Computed values

calcite calcium carbonate (R3̄c) by r2SCAN → density 2.711 g/cm³, mean distance to the nearest neighbour 1.501 Å, lattice constant a 5.003 Å, lattice constant c 16.97 Å, mean distance from the Ca site to its 6 nearest neighbours 2.358 Å; vs measured: density 2.71 g/cm³ (trigonal (marble)), a = 4.988, c = 17.061 Å (297 K, diffraction)
ZnGe₄S₅ (I4/mmm) by PBEsol → density 4.629 g/cm³, mean distance to the nearest neighbour 2.514 Å, lattice constant a 3.754 Å, lattice constant c 26.27 Å, mean distance from the Zn site to its 6 nearest neighbours 2.586 Å
platinum by PBE → density 20.76 g/cm³, mean distance to the nearest neighbour 2.805 Å, lattice constant a 3.967 Å, mean distance from the Pt site to its 12 nearest neighbours 2.805 Å; vs measured: density 21.45 g/cm³ (native platinum), a = 3.924 Å (cubic)
HfSiC₂ (Pm) by PBE → density 7.695 g/cm³, mean distance to the nearest neighbour 1.973 Å, lattice constant a 5.532 Å, lattice constant b 3.285 Å, lattice constant c 13.85 Å, β of the conventional cell 98.78 °
Al₂B₄N₅Sb (P3̄m1) by PBE+D3(BJ) → density 3.270 g/cm³, mean distance to the nearest neighbour 1.864 Å, lattice constant a 2.595 Å, lattice constant c 25.16 Å, mean distance from the Sb site to its 12 nearest neighbours 2.926 Å
NbSeTe (P63mc) by r2SCAN+rVV10 → density 6.627 g/cm³, mean distance to the nearest neighbour 2.668 Å, lattice constant a 3.578 Å, lattice constant c 13.54 Å, mean distance from the Nb site to its 6 nearest neighbours 2.703 Å
rorisite (CaFCl) (P4/nmm) by PBEsol → density 3.135 g/cm³, mean distance to the nearest neighbour 2.535 Å, lattice constant a 3.852 Å, lattice constant c 6.751 Å, mean distance from the Ca site to its 4 nearest neighbours 2.336 Å; vs measured: a = 3.894, c = 6.818 Å (PbFCl type, single crystal, X-ray diffraction)
BaTaSe₂ (P6̄m2) by PBEsol → density 7.567 g/cm³, mean distance to the nearest neighbour 2.742 Å, lattice constant a 3.569 Å, lattice constant c 9.474 Å, mean distance from the Ba site to its 2 nearest neighbours 3.130 Å
ordered Si₀.₅Sn₀.₅ (P6₃mc) by PBE → density 4.369 g/cm³, mean distance to the nearest neighbour 2.623 Å, lattice constant a 4.277 Å, lattice constant c 7.043 Å, shortest distance from Sn to another atom 2.623 Å
NiPd₃Si₄ (R3) by PBEsol → density 7.630 g/cm³, mean distance to the nearest neighbour 2.459 Å, lattice constant a 6.774 Å, lattice constant c 8.056 Å, mean distance from the Pd site to its 13 nearest neighbours 2.728 Å
wurtzite indium phosphide by PBE → density 4.578 g/cm³, mean distance to the nearest neighbour 2.578 Å, lattice constant a 4.206 Å, lattice constant c 6.901 Å, mean distance from the In site to its 4 nearest neighbours 2.580 Å; vs measured: InP (P63mc): a = 4.142, c = 6.801 Å (nanostructure, X-ray diffraction); InP (zincblende, F-43m): density 4.8 g/cm³
Mo₂CSi (R3̄m) by r2SCAN → density 7.458 g/cm³, mean distance to the nearest neighbour 2.259 Å, lattice constant a 3.029 Å, lattice constant c 19.51 Å, mean distance from the Mo site to its 3 nearest neighbours 2.107 Å
Ti2CSi (Pmmn) by PBE → density 4.236 g/cm³, mean distance to the nearest neighbour 2.189 Å, lattice constant a 2.996 Å, lattice constant b 4.824 Å, lattice constant c 7.368 Å, mean distance from the Ti site to its first shell of neighbours 2.312 Å
MoNbHf₂Si₄ (Pmmm) by PBE → density 8.337 g/cm³, mean distance to the nearest neighbour 2.610 Å, lattice constant a 3.653 Å, lattice constant b 4.723 Å, lattice constant c 7.598 Å, mean distance from the Nb site to its 4 nearest neighbours 2.591 Å
ordered KCaAs₀.₅P₀.₅ (P4mm) by PBE → density 2.224 g/cm³, mean distance to the nearest neighbour 3.039 Å, lattice constant a 5.084 Å, lattice constant c 7.632 Å, mean distance from the P site to its 5 nearest neighbours 2.978 Å
B2 MgAg (Pm-3m) by PBEsol → density 6.195 g/cm³, mean distance to the nearest neighbour 2.844 Å, lattice constant a 3.284 Å, mean distance from the Ag site to its 8 nearest neighbours 2.844 Å; vs measured: density 6.013 g/cm³ (beta', single crystal, 350 K), a = 3.32 Å (B2)
B2 lithium auride by PBEsol → density 11.52 g/cm³
ScB₂N₃ (C2/m) by rev-vdW-DF2 → density 3.374 g/cm³, mean distance to the nearest neighbour 1.579 Å, lattice constant a 12.01 Å, lattice constant b 2.605 Å, lattice constant c 7.728 Å, β of the conventional cell 117.9 °
AuCuCd2Pb2 (F222) by PBE → density 10.81 g/cm³, mean distance to the nearest neighbour 2.902 Å
gold(I) iodide (P6₃mc) by PBE → density 7.734 g/cm³, mean distance to the nearest neighbour 2.811 Å, lattice constant a 4.630 Å, lattice constant c 7.493 Å, mean distance from the Au site to its 4 nearest neighbours 2.827 Å; vs measured: AuI (tetragonal, P42/ncm): density 8.25 g/cm³
PbSrF₄ (P4/mmm) by PBEsol → density 6.223 g/cm³, mean distance to the nearest neighbour 2.511 Å, lattice constant a 4.119 Å, lattice constant c 5.831 Å, mean distance from the Pb site to its 8 nearest neighbours 2.542 Å
Ta4NbTiC4 (C2/m) by PBE → density 11.93 g/cm³, mean distance to the nearest neighbour 2.172 Å, lattice constant a 14.98 Å, lattice constant b 3.141 Å, lattice constant c 5.441 Å, β of the conventional cell 96.95 °
Ta₃SbS₁₀ (Pm) by PBE → density 4.217 g/cm³, mean distance to the nearest neighbour 2.353 Å, lattice constant a 6.209 Å, lattice constant b 3.971 Å, lattice constant c 15.85 Å, β of the conventional cell 96.84 °
Lu₂CdS₄ (Fd3̄m) by PBEsol → density 5.967 g/cm³, mean distance to the nearest neighbour 2.559 Å, lattice constant a 10.96 Å, mean distance from the Cd site to its 4 nearest neighbours 2.520 Å; vs measured: density 5.85 g/cm³ (spinel), a = 11.045 Å (spinel)
tantalum dioxide (Fm3̄m), under 6 GPa pressure by PBEsol → density 11.86 g/cm³, mean distance to the nearest neighbour 2.131 Å, shortest distance from Ta to another atom 2.131 Å; vs measured: TaO2 (phase not stated) at ambient pressure: density 10 g/cm³ (tetragonal)
PbSi2 (I4/mmm) by PBEsol → density 7.120 g/cm³, mean distance to the nearest neighbour 2.693 Å, lattice constant a 3.379 Å, lattice constant c 10.76 Å, mean distance from the Pb site to its 14 nearest neighbours 3.304 Å
ReSeTe (P6̄m2) by rev-vdW-DF2 → density 9.540 g/cm³, mean distance to the nearest neighbour 2.621 Å, lattice constant a 3.464 Å, lattice constant c 13.15 Å, mean distance from the Re site to its 6 nearest neighbours 2.621 Å
alpha-quartz silica (P3₂21) by PBEsol → density 2.578 g/cm³, mean distance to the nearest neighbour 1.621 Å, lattice constant a 4.958 Å, lattice constant c 5.453 Å, mean distance from the Si site to its 4 nearest neighbours 1.623 Å; vs measured: density 2.65 g/cm³ (β-quartz (low-temperature, trigonal), 298 K), a = 4.913, c = 5.405 Å (quartz, 298 K)
zinc-blende ZnS (F-43m), +0.75% biaxial strain in the (110) plane by PBEsol → density 4.167 g/cm³, mean distance to the nearest neighbour 2.325 Å, shortest distance from S to its first shell of neighbours 2.325 Å, longest distance from S to its first shell of neighbours 2.331 Å, strain normal to the (110) plane -0.557 %; vs measured: unstrained ZnS (sphalerite, F-43m): density 4 g/cm³ (specific gravity)
cubic perovskite CsCdF3 (Pm-3m), +2.4% uniaxial strain along [001] by r2SCAN → density 5.487 g/cm³, mean distance to the nearest neighbour 2.429 Å, shortest distance from Cd to its first shell of neighbours 2.231 Å, longest distance from Cd to its first shell of neighbours 2.298 Å, mean transverse strain -0.569 %; vs measured: unstrained CsCdF3 (perovskite (cubic), Pm-3m): density 5.639 g/cm³ (298 K, X-ray)
cubic barium titanate (Pm3̄m) by PBE → density 5.902 g/cm³, mean distance to the nearest neighbour 2.184 Å, lattice constant a 4.033 Å, mean distance from the Ti site to its 6 nearest neighbours 2.017 Å; vs measured: density 6.02 g/cm³ (cubic), a = 4.012 Å (cubic perovskite, phase stable above 393 K)
PtCo₇Fe₈ (P4/mmm) by PBE → density 9.289 g/cm³, mean distance to the nearest neighbour 2.469 Å, lattice constant a 2.812 Å, lattice constant c 23.84 Å, mean distance from the Pt site to its 8 nearest neighbours 2.689 Å